First-principles data

Formula  Space group  System  experiment  Method  Remark  Result
tetragonal PbTiO<sub>3</sub>  P4mm  neutral point defect Ti<sub>i</sub>, pure-element reservoirs, 30-atom supercell  -  SevenNet-0 (machine-learned potential)  -  formation energy 0.3 eV
cesium lithium chloride (Cs<sub>2</sub>LiCl<sub>3</sub>)  Cmcm  (110) slab, 8.4 Å thick  -  PBE  -  surface energy σ 0.1 J/m^2
CuAu-type NiPt  -  (110) slab, 9.6 Å thick  -  PBE  -  work function 5.3 eV
Mg<sub>6</sub>Zn<sub>2</sub>BN  P4/mmm  neutral point defect V<sub>B</sub>, pure-element reservoirs, 40-atom supercell  -  PET-OMat-S (machine-learned potential)  -  formation energy -1.5 eV
ordered In<sub>0.5</sub>Ga<sub>0.5</sub>Sb  P3m1  (11-20) slab, 4.5 Å thick  -  PBEsol  -  CBM depth below vacuum 3.8 eV
ordered GaSe<sub>0.5</sub>S<sub>0.5</sub>  Pmn2<sub>1</sub>  (100) slab, 3.7 Å thick  -  PBEsol  -  avg. NN distance r<sub>NN</sub> 2.362 Å; distance between the top and bottom atomic planes of the slab 2.709 Å; minimum distance between any two atoms 2.291 Å
antiperovskite Ca<sub>3</sub>GeN  -  -  -  r2SCAN  -  DOS within ~0.4 eV of E<sub>F</sub> 0.644 states/eV per atom; G<sub>Hill</sub> 41.28 GPa; Young's modulus (Voigt–Reuss–Hill average) 101.0 GPa; stiffness matrix element C11 108.0 GPa; stiffness matrix element C12 37.41 GPa; stiffness matrix element C44 45.86 GPa
InSb<sub>3</sub>Te<sub>6</sub>  Cm  2D sheet, layer count 2  -  PBE+D3  doubtful  CBM depth below vacuum 4.3 eV
InGaSSe  P-3m1  -  -  PBE+D3(BJ)  -  bulk elastic modulus 31 GPa
copper indium selenide (CuInSe<sub>2</sub>)  R3m  (11-20) slab, 8.3 Å thick  CuInSe2 (I-42d): ionisation energy 5.65 eV (single crystal, (011) face, photoelectron spectroscopy)  PBE  -  VBM depth below vacuum 4.8 eV
TiSiC2  R3m  neutral C interstitial, 28-atom cell, from the pure elements  -  PBE  -  formation energy 2.6 eV
intermetallic LiBi  P4/mmm  point defect Pb<sub>Bi</sub>, on 1 of 16 sublattice sites  -  r2SCAN  -  substitutional energy 0.1 eV
Cd2SSe  P3m1  -  -  PBE  -  lattice parameter a 4.279 Å; length of lattice vector c 6.987 Å; mass per unit volume 5.035 g/cc; avg. NN distance r<sub>NN</sub> 2.593 Å; minimum distance between any two atoms 2.565 Å
strontium cobalt nickel oxide (Sr<sub>2</sub>CoNiO<sub>5</sub>)  P4/mmm  -  -  PBEsol  -  total magnetic moment per atom 0.5 μB/atom
KAu4Sn2  I4/mcm  La substituting for K, 1 in 4  -  PET-OMAD-S (machine-learned potential)  -  substitutional energy -1.2 eV
MgCd<sub>2</sub>SeTe<sub>2</sub>  Cm  (010) slab, 9.0 Å thick  -  r2SCAN  -  surface energy σ 0.3 J/m^2